| Compound | Space group | Case | Method | Remark | Highest optical phonon frequency at Γ [1/cm] | lab value |
|---|---|---|---|---|---|---|
| Mg2SeTe | R-3m, rhombohedral | -0.5% [1-100] uniaxial strain | PBEsol | without LO-TO splitting | 304 | - |
| CsNa2Bi | Pmmn, orthorhombic | pressurized to 6 GPa | r2SCAN | doubtful: the result may have an error that comes from the set-up or the analysis; without LO-TO splitting | 162 | - |
| In2PAs | P3m1 | on the lattice of In2PSb | MACE-MPA-0 (machine-learned potential) | without LO-TO splitting | 290 | - |
| Cs2NaMoF6 | Fm-3m, cubic | - | PBEsol | without LO-TO splitting | 506 | - |
| BaPbF6 | R-3 | - | PBEsol | without LO-TO splitting | 497 | - |
| Sr2PdSn3 | Cm, monoclinic | - | PBEsol | without LO-TO splitting | 153 | - |
| CsCl-type RhGa | - | - | PBEsol | without LO-TO splitting | 193 | - |
| ilmenite magnesium titanium trioxide | - | -1.5% [0001] uniaxial strain | PBEsol | without LO-TO splitting | 705 | unstrained MgTiO3 (R-3): highest zone-centre phonon 714 cm⁻¹ (powder, 293 K, Raman spectroscopy) |